Computed values

Ru3Ni (Cmmm) (on the lattice of Fe3Ni) was studied in PBEsol, where its density of states within about 0.2 eV of the Fermi level equals 1.494 states/eV per atom and its mean Fermi velocity equals 2.897 10⁵ m/s.

Within rVV10, BN (No. 42) is found to have a volume of 9.2 Å³ per atom. When BN (F-43m) is measured, the volume is 5.91 Å³/atom (diffraction).

Within OFR2, AgNiCo<sub>8</sub> (No. 156) ((11-20) plane strained biaxially by +3%) is found to have a net magnetic moment of 1.43 μB per atom.

Y2SSe2 (C2/m) was studied in r2SCAN, where its formation energy equals -2.27 eV per atom.

AlGa<sub>2</sub>PAs<sub>2</sub> (No. 44) (ε<sub>biax</sub> = -3% in the (010) plane, all other strains zero) was studied in SevenNet-0 (machine-learned potential), where its energy relative to the unstrained cell equals 21.34 meV/atom and its mean in-plane stress, positive in tension equals -5.324 GPa.

Within PBEsol, In<sub>4</sub>AuPdLa<sub>12</sub> (No. 189) ((0001) plane strained biaxially by -2.25%) (remark: doubtful) is found to have an energy relative to the unstrained cell of 4.899 meV/atom.

RuAlO<sub>3</sub> (No. 221) was studied in revTPSS (remark: doubtful), where its reflectance at 589 nm equals 62.59 %, its refractive index at 589 nm equals 1.109 and its extinction coefficient at 589 nm equals 2.722.

Cs3RbOCl2 (Immm) was studied in MACE-MPA-0 (machine-learned potential), where its lowest optical phonon at the zone centre (negative if imaginary) equals 20.00 cm⁻¹.